Simulation summary

## Li2ZnSiTe4 (space group No. 121)
PET-OMAD-S (machine-learned potential) results
remark: without LO-TO splitting
highest zone-center phonon frequency: 373 cm⁻¹

## ZnPbBi2 (space group No. 122)
HSE06 hybrid DFT results
remark: without LO-TO splitting
highest zone-center phonon frequency: 164 cm⁻¹

## Ti2WAl9 (space group No. 69)
EAM (force field) results
remark: doubtful: it relaxed to a cell whose proportions differ from the given one's by over 8%; without LO-TO splitting
highest zone-center phonon frequency: 299 cm⁻¹

## Cr4N (space group No. 65)
r2SCAN meta-GGA results
remark: without LO-TO splitting
highest zone-center phonon frequency: 623 cm⁻¹

## Mg3GaO (space group No. 221)
HSE06 hybrid DFT results
remark: without LO-TO splitting
highest zone-center phonon frequency: 376 cm⁻¹

## Zn3PCl2I (space group Pm)
DFT (PBEsol) results
remark: without LO-TO splitting
highest zone-center phonon frequency: 393 cm⁻¹

## Mg5CdPt4Au2 (space group No. 139), at 10 GPa
MACE-MPA-0 (machine-learned potential) results
remark: without LO-TO splitting
highest zone-center phonon frequency: 334 cm⁻¹

## zinc-blende GaN (space group F-43m), -1.2% biaxial strain in the (110) plane
DFT (PBEsol) results
remark: without LO-TO splitting
highest zone-center phonon frequency: 553 cm⁻¹
expt.: unstrained GaN (F-43m): highest zone-centre phonon 552 cm⁻¹

## Rb2Li2ThO4 (space group No. 12), +2.25% biaxial strain in the (010) plane, other dimensions held
r²SCAN+D3(BJ)-ATM results
remark: without LO-TO splitting
highest zone-center phonon frequency: 559 cm⁻¹

## Ga4BP5 (space group No. 119)
r2SCAN meta-GGA results
remark: without LO-TO splitting
highest zone-center phonon frequency: 638 cm⁻¹

## Ga2Se2S (space group No. 8)
rVV10 results
remark: without LO-TO splitting
highest zone-center phonon frequency: 325 cm⁻¹

## KMg4As3 (space group No. 166)
HSE06 hybrid DFT results
remark: without LO-TO splitting
highest zone-center phonon frequency: 352 cm⁻¹

## SnTiO3 (space group No. 11)
PET-MAD-S 1.6 (machine-learned potential) results
remark: without LO-TO splitting
highest zone-center phonon frequency: 764 cm⁻¹
expt.: SnTiO3 (R-3): highest zone-centre phonon 706 cm⁻¹ (powder, 300 K, Raman)

## CdSe (cadmium selenide) (space group No. 160)
r2SCAN meta-GGA results
remark: without LO-TO splitting
highest zone-center phonon frequency: 198 cm⁻¹

## Mo6B3C (space group Amm2)
MACE-MPA-0 (machine-learned potential) results
remark: without LO-TO splitting
highest zone-center phonon frequency: 560 cm⁻¹

## VAg3 (space group Pm-3m), on the lattice of VPd3
SevenNet-l3i5 (machine-learned potential) results
remark: without LO-TO splitting
highest zone-center phonon frequency: 231 cm⁻¹

## TiHf4 (space group R-3m)
MACE-MPA-0 (machine-learned potential) results
remark: without LO-TO splitting
highest zone-center phonon frequency: 104 cm⁻¹

## InSnSb (space group No. 186), +2.4% uniaxial strain along [0001], other dimensions held
r2SCAN meta-GGA results
remark: without LO-TO splitting
highest zone-center phonon frequency: 135 cm⁻¹

## Ta2GeC (space group No. 194)
r2SCAN meta-GGA results
remark: without LO-TO splitting
highest zone-center phonon frequency: 632 cm⁻¹

## PNO (space group No. 145)
DFT (PBEsol) results
remark: without LO-TO splitting
highest zone-center phonon frequency: 1308 cm⁻¹

## ZnCu7 (space group No. 225)
DFT (PBEsol) results
remark: without LO-TO splitting
highest zone-center phonon frequency: 258 cm⁻¹

## Li2ZnSnS3Se (space group No. 1)
DFT (PBEsol) results
remark: without LO-TO splitting
highest zone-center phonon frequency: 379 cm⁻¹

## scheelite-type scandium vanadate (space group No. 88)
DFT (PBEsol) results
remark: without LO-TO splitting
highest zone-center phonon frequency: 822 cm⁻¹
expt.: highest zone-centre phonon 826.1 cm⁻¹ (powder, Raman)

## SiO2 (silica) (space group No. 182), +3.38% shear strain between [11-20] and [1-100]
DFT (PBEsol) results
remark: without LO-TO splitting
highest zone-center phonon frequency: 1228 cm⁻¹
expt.: unstrained SiO2 (P42/mnm): highest zone-centre phonon 966.2 cm⁻¹ (Raman)

## SnInSeS (space group No. 160)
SevenNet-0 (machine-learned potential) results
remark: without LO-TO splitting
highest zone-center phonon frequency: 195 cm⁻¹

## GaAl3P3Sb (space group No. 8)
PET-OMat-S (machine-learned potential) results
remark: without LO-TO splitting
highest zone-center phonon frequency: 410 cm⁻¹

## Cu3In (space group I4/mmm), on the lattice of Cu3Al
r2SCAN meta-GGA results
remark: without LO-TO splitting
highest zone-center phonon frequency: 277 cm⁻¹

## Si3C (space group No. 44), -1.5% biaxial strain in the (001) plane
r2SCAN meta-GGA results
remark: without LO-TO splitting
highest zone-center phonon frequency: 689 cm⁻¹

## Pt7Ni2 (space group No. 162)
SevenNet-0 (machine-learned potential) results
remark: without LO-TO splitting
highest zone-center phonon frequency: 207 cm⁻¹

## fergusonite lutetium tantalate (space group No. 15), -0.8% biaxial strain in the (001) plane
DFT (PBEsol) results
remark: without LO-TO splitting
highest zone-center phonon frequency: 815 cm⁻¹

## RbCdP (space group P63/mmc)
HSE06 hybrid DFT results
remark: without LO-TO splitting
highest zone-center phonon frequency: 271 cm⁻¹

## AlNbMo4 (space group P-3m1)
DFT (PBEsol) results
remark: without LO-TO splitting
highest zone-center phonon frequency: 379 cm⁻¹